Within HSE, HfMg4Sc6Zr (space group I4/mmm, no. 139) (+2% biaxial strain in the (001) plane) is found to have a theoretical VBM–CBM gap of 0.0 eV.

Ag2HgPbS2Te2 (space group Aem2) was studied in PET-OMat-S (machine-learned potential), where its frequency of the lowest Γ-point optical mode (negative values denote imaginary frequencies) equals 17.00 cm^-1.

Within HSE, WPd8 (space group I4/mmm) is found to have an enthalpy of formation of -0.2 eV atom⁻¹.

Within DFT-LDA, Al5Cu2Ru3 (space group P2/m, no. 10) is found to have a mean density of states in a window of roughly ±0.2 eV centred on E_F of 0.277 states/eV per atom.

Hg2Mg2Se5Zn (space group I-4m2, no. 119) was studied in PET-MAD-S 1.6 (machine-learned potential), where its enthalpy of formation equals -0.8 eV atom⁻¹.

HfO4V (space group C2/m, no. 12) was studied in mBEEF, where its highest spin magnetic moment among all atomic sites equals 1.066 μ_B.

Within GGA-PBEsol, HgSe2Te2Zn3 (space group Amm2, no. 38) is found to have an absorption edge at α = 10 μm⁻¹ of 1.913 eV, a reflectivity R(λ = 589 nm) of 33.81 %, a 589 nm refractive index of 3.594, an extinction coefficient κ (λ = 589 nm) of 0.783, a 193 nm refractive index of 1.754 and an extinction coefficient κ (λ = 193 nm) of 2.380.

Ge2Ni3Pd3Si2 (space group Cm, no. 8) was studied in HSE, where its theoretical VBM–CBM gap equals 0.0 eV.

Within r2SCAN+SOC, Y2Mn2Ga2B (space group C2/m) (-0.5% biaxial strain in the (100) plane) is found to have a mean density of states in a window of roughly ±0.2 eV centred on E_F of 0.569 states/eV per atom.

Within r2SCAN+D3(BJ), C6Cl4O2 (space group P21/c) (at 4.5 GPa) is found to have a lattice parameter a of 8.091 Å, a b of 5.102 Å, a c-axis length of 8.369 Å, a crystal density of 2.461 g/cm³, a mean nearest-neighbor separation of 1.414 Å and a shortest C–neighbor distance in the first coordination shell of 1.212 Å. In experiments on C6Cl4O2 (P21/c), a = 8.575, b = 5.69, c = 8.7 Å (single crystal, 100 K, single-crystal X-ray diffraction, on the paper's own axes).

Within WC, H6NaPbRh (space group F-43m, no. 216) (remark: without LO-TO splitting) is found to have a highest Γ-point phonon frequency of 1842 cm^-1.

CdMg4O6Zn (space group C2, no. 5) was studied in GGA-PBEsol, where its harmonic mean of the directional hole effective masses equals 0.920 m₀.

IrMn3 (space group P6_3/mmc, no. 194) (at 2 GPa) was studied in DFT-LDA, where its mean density of states in a window of roughly ±0.2 eV centred on E_F equals 1.075 states/eV per atom.

Within rSCAN, As4CoRh3S4 (space group R3, no. 146) is found to have a harmonic mean of the directional hole effective masses of 0.441 m₀.

Within r²SCAN, Ga2GeIn2O8 (space group C2/m, no. 12) is found to have an average electron effective mass of 0.25 m₀.

Within PET-OMat-S (machine-learned potential), Cr3Mn (space group Cmcm) (remark: without LO-TO splitting) is found to have a highest Γ-point phonon frequency of 320 cm^-1.

PdCo2PtGe2 (space group Amm2) (at 3 GPa) was studied in PBEsol+DMFT, where its largest screened d-shell local moment in the paramagnetic phase equals 0.711 μ_B, its maximum instantaneous local moment of a d shell equals 1.526 μ_B and its mass enhancement factor equals 2.311.

Within r²SCAN, KS2Sn (space group R-3m, no. 166) is found to have a crystal density of 3.613 g/cm³, a mean nearest-neighbor separation of 2.857 Å, a lattice parameter a of 3.982 Å, a c-axis length of 22.29 Å and an avg. NN distance at the Sn site (6 neighbors) of 2.746 Å. In experiments on KS2Sn (R-3m), a = 3.67, c = 25.61 Å (diffraction).

Within PET-OMAD-S (machine-learned potential), AlMgScTe4 (space group I-4, no. 82) is found to have an enthalpy of formation of -0.7 eV atom⁻¹.

Within GW (G₀W₀@HSE06), Ge3AsO4F3 (space group P1) is found to have a theoretical E_g (direct) of 6.744 eV.

Pb3Cu2SSe4 (space group R3m) was studied in GGA-PBEsol, where its average volume per atom equals 22 Å3/atom.

PtCuSn6 (space group R-3) (on the lattice of PtAgSn6) was studied in HSE, where its mean density of states in a window of roughly ±0.2 eV centred on E_F equals 0.327 states/eV per atom.

Within GGA-PBEsol, LiSe3Ta (space group Pnma, no. 62) is found to have a crystal density of 6.700 g/cm³, a mean nearest-neighbor separation of 2.476 Å, a lattice parameter a of 6.272 Å, a b of 11.59 Å, a c-axis length of 5.795 Å and a d_avg (Se site to first-shell neighbours) of 2.574 Å.

ScAl3B2N6 (space group P3m1) (at 10 GPa) was studied in PBE0, where its theoretical VBM–CBM gap equals 4.1 eV.

C4HfTaV2 (space group C2/m, no. 12) (+1.5% uniaxial strain along [100]) was studied in GGA-PBEsol, where its average volume per atom equals 10 Å3/atom.

Within GGA-PBEsol, Al2Ir (space group I4_1/amd, no. 141) is found to have an average volume per atom of 15 Å3/atom.

RhBO3 (space group R-3c) was studied in PET-OMat-S (machine-learned potential), where its bulk modulus equals 203 GPa.

Within WC, NbRu3VW (space group P4mm, no. 99) is found to have a theoretical VBM–CBM gap of 0.0 eV.

Pb3Zn3Se4Te2 (space group P3m1) was studied in r²SCAN, where its harmonic mean of the directional hole effective masses equals 0.333 m₀.

CsCaI3 (caesium calcium iodide) (space group Cmcm, no. 63) was studied in HSE, where its average volume per atom equals 46 Å3/atom.

bcc elemental silver was studied in HSE, where its theoretical VBM–CBM gap equals 0.0 eV. When Ag (phase not stated) is measured, the band gap is 0 eV (a metal, no gap).

Within GGA-PBEsol, ErRbS2 (space group R-3m, no. 166) (+2% uniaxial strain along [1-100], other dimensions held) is found to have a mean nearest-neighbor separation of 2.875 Å, a shortest Rb–neighbor distance in the first coordination shell of 3.286 Å and a distance from rubidium to the furthest atom in its first coordination sphere of 3.327 Å.